Simulation summary

PBE predicts that La2ScAlO6 (P4/mmm) has a calculated electronic band gap of 2.96 eV. PBEsol predicts that TiGeSi2N4O2 (P1) (-1% uniaxial strain along [010]) has a calculated electronic band gap of 2.64 eV. AM05 predicts that AuCu9In2 (Cmmm) (pressurized to 6 GPa) has a calculated electronic band gap of 0.00 eV. GW (G0W0 from PBEsol) gives alpha-LiAlO2 (R-3m) a calculated electronic band gap of 9.29 eV. B3LYP predicts that double perovskite Cs2CuBiBr6 has a calculated electronic band gap of 1.96 eV. PBEsol gives Y-123 (YBa2Cu3O7) (-1% (001) biaxial strain) a calculated electronic band gap of 0.00 eV. r2SCAN gives Ti2WMoC4 (C2/m) (+2% (001) biaxial strain) a calculated electronic band gap of 0.00 eV. HSE06@PBE gives TaNbO5 (Cm) a calculated electronic band gap of 4.69 eV. rSCAN predicts that RuPt (P4/mmm) has a calculated electronic band gap of 0.00 eV. HSE06 gives PbFCl-type lanthanum oxychloride a calculated electronic band gap of 5.73 eV. rev-vdW-DF2 predicts that WMoSe2Te2 (P-6m2) has a calculated electronic band gap of 0.76 eV. Measurements on unstrained PbTe (rock salt, Fm-3m) find a band gap of 0.32 eV (300 K). GW (G0W0 from PBEsol) predicts that rock-salt lead telluride (Fm-3m) (+1% (001) biaxial strain) has a calculated electronic band gap of 1.08 eV. LDA predicts that Ga4TeSe2S (P3m1) has a calculated electronic band gap of 0.51 eV. PBEsol gives In2BSbAs2 (Imm2) (-0.75% (001) biaxial strain) (remark: doubtful: the gap is so narrow that the bands may be crossed or inverted) a calculated electronic band gap of 0.05 eV. Experimentally, YPtSb (F-43m) has a band gap of 0.16 eV (high-temperature resistivity). HSE06 predicts that YPtSb (F-43m) has a calculated electronic band gap of 0.78 eV. In experiments on InS (Pnnm), the band gap is 1.9 eV (orthorhombic). PBE0 predicts that orthorhombic InS (Pnnm) (remark: doubtful: the k-points may have missed a band edge, or a crossing of bands) has a calculated electronic band gap of 2.28 eV. PW91 predicts that Mo3Fe3Ga2 (R-3m) has a calculated electronic band gap of 0.00 eV. PBEsol predicts that Ag3In (Cmmm) has a calculated electronic band gap of 0.00 eV. PBEsol+U gives LiCuF2 (P4/mmm) a calculated electronic band gap of 0.38 eV. Experiment gives ZnSe0.5Te0.5 (alloy, F-43m) a band gap of 2.3 eV. r²SCAN0+SOC gives Zn2SeTe (R3m) a calculated electronic band gap of 2.07 eV. BLYP gives PtPdNi2 (C2/m) (+2% uniaxial strain along [100]) a calculated electronic band gap of 0.00 eV. PBEsol predicts that K4PCl (R-3m) has a calculated electronic band gap of 0.00 eV. As measured, MgGeN2 (Pna21) has a band gap of 4.28 eV (film, optical transmittance). HSE06@PBE predicts that orthorhombic MgGeN2 (Pna21) has a calculated electronic band gap of 4.29 eV. rev-vdW-DF2 gives Hg2BrI (I4mm) a calculated electronic band gap of 1.23 eV.